DFT results

| compound | symmetry | system | functional | remark | V/N [A^3/atom] | experimental value |
|---|---|---|---|---|---|---|
| barium titanium oxide (BaTi₂O₅) | C2/m, no. 12 | - | DFT-r2SCAN | - | 12.8 | volume = 12.68 Å³/atom (diffraction) |
| U-Pt-Sn compound UPt₂Sn | P6₃/mmc, no. 194 | +0.8% biaxial strain parallel to (0001) | BEEF-vdW | doubtful | 23.1 | - |
| Mn-Fe-Pd-Ni compound MnFe₃PdNi₃ | Imm2, no. 44 | - | DFT-PBEsol | - | 11.6 | - |
| potassium thallium niobium oxide (K₂TlNbO₄) | I-42m, no. 121 | - | MS-PBEl | - | 21.4 | - |
| MgScNO | Pbcm, no. 57 | under 3 GPa | PET-MAD-S 1.6 (machine-learned potential) | - | 12.0 | - |
| Rh-Pd compound Rh₂Pd₃ | R-3m, no. 166 | under 4 GPa | DFT-PBEsol | - | 13.9 | - |
| Ti₃Ir₂NiGa₂Si | Amm2, no. 38 | - | SevenNet-l3i5 (machine-learned potential) | - | 14.4 | - |
| In5Ga3Te4Se4 | P3m1 | -1.5% biaxial strain in the (0001) plane | MACE-MPA-0+D3(BJ) (machine-learned potential) | - | 29.9 | - |
| C10Br8N2 | P21/c | at 2 GPa | HSE06+D3(BJ) | - | 18.1 | - |
| Fe3CoPdMn | P3m1 | at 5 GPa | DFT-HSE06 | - | 13.0 | - |
| Ag7Co3 | C2/m | - | DFT-r2SCAN | - | 15.5 | - |
| niobium tungsten titanium oxide (Nb₂WTiO₈) | Cmmm, no. 65 | - | DFT-HSE06 | - | 11.2 | - |